First-principles data

PBEsol run on wurtzite GaAs in P63mc, +6.75% shear strain between [11-20] and [1-100] (remark: doubtful: the gap is so narrow that the bands may be crossed or inverted) finished: calculated band-gap energy = 0.13 eV; vs measured: unstrained GaAs (phase not stated): band gap = 1.42 eV (crystalline material)
PBE run on AuCu3Ge4 in P2/m, No. 10 finished: calculated band-gap energy = 0.00 eV
PBEsol run on VSiC2 in P3m1, No. 156 finished: crystallographic density Dx = 3.942 g cm⁻³, average nearest-neighbor distance = 1.902 angstrom, cell parameter a = 3.101 angstrom, c = 15.64 angstrom, average of the 4 shortest interatomic distances from the V site = 1.946 angstrom
MACE-MPA-0 (machine-learned potential) run on DyYN2 in P4/mmm, No. 123 finished: E_form = -1.76 eV atom⁻¹
PBE run on AuAlPBr in R3m, No. 160 finished: DOS near EF (about ±0.2 eV) = 0.257 states/eV per atom, ⟨vF⟩ = 4.417 10⁵ m/s
PET-OMAD-S (machine-learned potential) run on CsPbClI2 in Pmmm, No. 47 finished: Voigt–Reuss–Hill shear modulus = 4.54 GPa, polycrystalline Young's modulus (Hill) = 12.48 GPa, polycrystalline Poisson's ratio ν (Hill average) = 0.375, polycrystalline longitudinal sound velocity = 2.137 km/s, isotropic aggregate VS = 0.956 km/s, Debye temperature from elastic constants = 92.31 K
PET-MAD-S 1.6 (machine-learned potential) run on Li2AgSb in Cmcm, No. 63 finished: V/N = 20.7 Å³ per atom; vs measured: Li2AgSb (F-43m): volume = 17.83 Å³/atom (diffraction)
PBE+D3(BJ) run on ZrSSe in P3m1, -2.4% uniaxial strain along [11-20] finished: lowest ω_opt(Γ) (< 0 if imaginary) = 111.0 cm^-1
MACE-MPA-0 (machine-learned potential) run on MgZn4O5 in P3m1, No. 156, P3m1 ordered phase, 10% dissimilar pairs finished: ΔE relative to the P3m1 ordered structure (20% unlike pairs) = 1.195 meV per atom
PBE run on cubic perovskite strontium titanate finished: E_form = -3.14 eV atom⁻¹; vs measured: formation enthalpy = -398.9 kcal/mol
PBEsol run on RbSbF6 in R-3, +1.2% biaxial strain in the (10-10) plane finished: c = 7.834 angstrom, crystallographic density Dx = 3.969 g cm⁻³, average nearest-neighbor distance = 2.038 angstrom, shortest Sb nearest-neighbour distance = 1.909 angstrom, first-shell Sb bond distance (max.) = 1.910 angstrom, lattice strain perpendicular to the (10-10) planes = -0.534 %; vs measured: unstrained RbSbF6 (R-3): c = 7.861 Å (single crystal, single-crystal X-ray diffraction)
PBE run on TaNiGeSi in Pmn21, No. 31, keeping the HfNiGeSi lattice finished: DOS near EF (about ±0.2 eV) = 0.631 states/eV per atom
PET-MAD-S 1.6 (machine-learned potential) run on BaCaTa2O6 in P4/mmm, at 3 GPa finished: V/N = 12.9 Å³ per atom
vdW-DF2 run on PbMg4Se5 in Imm2, No. 44, keeping the PbCd4Se5 lattice (remark: doubtful) finished: mh* (harmonic average over directions) = 3.210 m₀
PBEsol run on InAlS3 in P63/mmc, No. 194, -1% strain applied along the [11-20] axis finished: lowest ω_opt(Γ) (< 0 if imaginary) = -38.24 cm^-1
r2SCAN+rVV10 run on hexagonal molybdenum ditelluride, +3.6% strain applied along the [1-100] axis finished: mh* (harmonic average over directions) = 1.190 m₀, energy difference ΔE with respect to the unstrained lattice = 11.43 meV per atom, uniaxial stress (tension positive) = 3.875 GPa
r2SCAN+D3(BJ) run on AlB5N5P in P3m1 finished: cell parameter a = 2.652 angstrom, c = 20.05 angstrom, crystallographic density Dx = 2.476 g cm⁻³, average nearest-neighbor distance = 1.608 angstrom
r²SCAN run on WMo5 in P4/mmm, No. 123, ε = -2.4% along [001], all other strain components zero finished: DOS near EF (about ±0.2 eV) = 0.491 states/eV per atom
PET-OMAD-S (machine-learned potential) run on TiNbGe2Si2 in C2, No. 5, +2.25% [010]/[100] shear strain finished: energy difference ΔE with respect to the unstrained lattice = 2.394 meV per atom, shear stress σs = 2.278 GPa
GLLB-SC run on Li2TaNbO6 in R3, -2.4% biaxial strain in the (0001) plane finished: calculated lowest direct bandgap = 6.145 eV
PBE run on InB4Ge in Pmmm finished: crystallographic density Dx = 5.713 g cm⁻³, average nearest-neighbor distance = 2.085 angstrom, cell parameter a = 3.103 angstrom, lattice parameter b = 4.011 angstrom, c = 5.388 angstrom, average of the 12 shortest interatomic distances from the In site = 2.696 angstrom
PBEsol run on LiNbSO in Imm2, No. 44 (remark: doubtful: it includes the strain energy of another functional's geometry) finished: E_form = -1.62 eV atom⁻¹
PBEsol run on YAl2Si2 in P-3m1, at 4 GPa finished: lowest ω_opt(Γ) (< 0 if imaginary) = 160.0 cm^-1
PBEsol run on Ge3Si3N8 in R3, No. 146 (remark: doubtful) finished: mh* (harmonic average over directions) = 1.486 m₀
GFN1-xTB (tight binding) run on GeSi2N4 in Imma finished: mh* (harmonic average over directions) = 1.400 m₀
PBEsol run on Cs2PbO3 in Cmcm, No. 63, (001)-plane biaxial strain: +1% finished: V/N = 22.5 Å³ per atom
LDA run on TiPt2NiSi4 in Pm, +2% uniaxial strain along [010], other dimensions held finished: DOS near EF (about ±0.2 eV) = 0.580 states/eV per atom
PBEsol run on BiInSe3, sheet, +2.4% uniaxial strain in its plane, at right angles to a shortest lattice vector finished: E_vac − E_VBM = 5.69 eV
r²SCAN run on wurtzite cadmium selenide in P63mc, No. 186, (11-20)-plane biaxial strain: +1.6% (remark: without LO-TO splitting) finished: maximum zone-center phonon frequency (no LO-TO splitting) = 178 cm^-1
LDA run on 10H-zinc sulfide finished: calculated lowest direct bandgap = 1.983 eV; vs measured: ZnS (zincblende, F-43m): band gap = 3.66 eV (300 K)
PBE run on titanium orthosilicate in P63mc, No. 186 (remark: doubtful) finished: c = 9.171 angstrom, average of the 4 shortest interatomic distances from the Ti site = 1.810 angstrom
PET-OMAD-S (machine-learned potential) run on FeB-type HfSi in Pnma, +3% shear strain between [010] and [100] finished: energy difference ΔE with respect to the unstrained lattice = 6.322 meV per atom, shear stress σs = 4.051 GPa